Calculations on the RhMnSb (110) surface in F-43m (6.4 Å film) with vdW-DF2 (remark: doubtful: it includes the strain energy of another functional's geometry) yield a γ_surf of 0.95 J/m^2.

Calculations on Fe4Co5Ni7 in P2/m with DFT (r2SCAN) yield an average DOS within approximately ±0.4 eV of the Fermi level of 0.640 states/eV per atom, a spin polarization around the Fermi energy of -59.11 % and a highest spin magnetic moment among all atomic sites of 3.077 μ_B.

With HSE03, we obtain for Mo2WTa2Si3 in C2/c an average DOS within approximately ±0.4 eV of the Fermi level of 0.394 states/eV per atom.

Calculations on AgMgCl3 in R-3 with r2SCAN+D4 yield a volume of 22.0 Å^3/atom.

With SG4, we obtain for Bi_As (site 1 of 2) in Ca8As5Se in I-4 (1 in 10) a substitution energy E_sub of 0.82 eV.

With r2SCAN+D3(BJ), we obtain for neutral V_Pd (site 2 of 4) in ZnPd9Nb2 in P4/mmm (24-atom cell, from the pure elements) a formation enthalpy of 2.44 eV.

With DFT (LDA), we obtain for Mn5Si3-type Zr5Si3 in P6_3/mcm an average DOS within approximately ±0.4 eV of the Fermi level of 0.493 states/eV per atom.

Calculations on neutral V_In (6-fold site) in ordered Sn0.5Ge0.5In2Se4 in R3m (28-atom cell) with DFT-PBEsol yield an average outward displacement of the defect's nearest neighbors of -0.106 Å and a maximum host-atom displacement of 0.283 Å.

Calculations on Al2GaBP4 in P3m1 with SevenNet-l3i5 (machine-learned potential) yield a formation energy per atom of -0.33 eV atom⁻¹.

With vdW-DF, we obtain for Al2Cu3Co5 in Pm a net magnetic moment μ of 0.63 μB/atom.

Calculations on neutral V_Au in AlAu2La2 in P4/mbm (30-atom cell, from the pure elements) with DFT (r2SCAN) yield a formation enthalpy of 1.68 eV.

Calculations on neutral N_i in Cr2WTa in P4/mmm (32-atom cell) with HSE03 yield an average DOS within approximately ±0.4 eV of the Fermi level of 0.512 states/eV per atom.

Calculations on ordered CaMg0.25Zn0.75 in I4/mmm with MACE-MPA-0 (machine-learned potential) yield a G_VRH of 18.09 GPa, a Hill-averaged Young's modulus of 44.47 GPa, a single-crystal elastic constant C11 of 43.26 GPa, a single-crystal elastic constant C12 of 20.25 GPa, a single-crystal elastic constant C13 of 18.21 GPa and a single-crystal elastic constant C33 of 46.18 GPa.

Calculations on Te_Si in C40 CrSi2 (1 in 18) with r2SCAN+rVV10 (remark: doubtful: it includes the strain energy of another functional's geometry) yield a substitution energy E_sub of 4.77 eV.

With DFT (r2SCAN), we obtain for chalcopyrite ZnSiP2 a lattice parameter a of 5.377 Å and a lattice parameter c of 10.47 Å. In experiments on ZnSiP2 (I-42d), a = 5.4, c = 10.44 Å.

Calculations on Cd2Ag3CuSi2S4Te4 in C2 with PET-OMAD-S+D3(BJ) (machine-learned potential) yield a volume of 24.0 Å^3/atom.